Simulation summary

cubic CdSe (space group #216), -2.4% strain applied along the [001] axis / DFT-PBEsol / compression modulus 53 GPa; vs measured: unstrained CdSe (P63mc): bulk modulus 55 GPa
rock-salt AgCl (space group Fm-3m), started as P21/m / DFT-PBEsol / compression modulus 57 GPa; vs measured: bulk modulus 43.9 GPa
tetragonal HfSiS (space group #129) / DFT-PBEsol / compression modulus 149 GPa
tetragonal LiCuGa2Te4 (space group #82) / DFT-PBEsol / compression modulus 42 GPa
villiaumite (NaF) / DFT (LDA) / compression modulus 62 GPa; vs measured: bulk modulus 48.5 GPa
cubic Ba7Sr (space group #225) / DFT-PBEsol / compression modulus 9 GPa
trigonal InAl2N3 (space group #156) / PET-OMAD-S (machine-learned potential) / compression modulus 170 GPa
tetragonal Ta3Mo (space group #123) / DFT-PBEsol / compression modulus 224 GPa
rock-salt NbC (space group Fm-3m), at 6 GPa / PET-OMAD-S (machine-learned potential) / compression modulus 296 GPa; vs measured: NbC (Fm-3m): bulk modulus 307 GPa (initial value from lattice parameter compression, shock-based marker pressure scale, high-pressure X-ray diffraction)
rhombohedral TlBiSe2 (space group #166) / PET-OMAD-S (machine-learned potential) / compression modulus 39 GPa; vs measured: bulk modulus 35.1 GPa (powder, equation of state under pressure)
tetragonal AlIn2P2As (space group #119) / DFT-PBEsol / compression modulus 69 GPa
tetragonal GaAlN2 (space group #123), +1.2% (001) biaxial strain / DFT-PBEsol / compression modulus 234 GPa
NaLi2Rh3O6 (space group C2/m) / PET-OMAD-S (machine-learned potential) / compression modulus 125 GPa
rock-salt SrO (space group Fm-3m), at 12 GPa / DFT-PBEsol / compression modulus 146 GPa; vs measured: SrO (Fm-3m): bulk modulus 91 GPa (powder, high-pressure X-ray diffraction)
tetragonal Nb2W2C3 (space group #139) / DFT-r2SCAN / compression modulus 295 GPa
orthorhombic TaW2MoC4 (space group #25) / DFT-PBEsol / compression modulus 372 GPa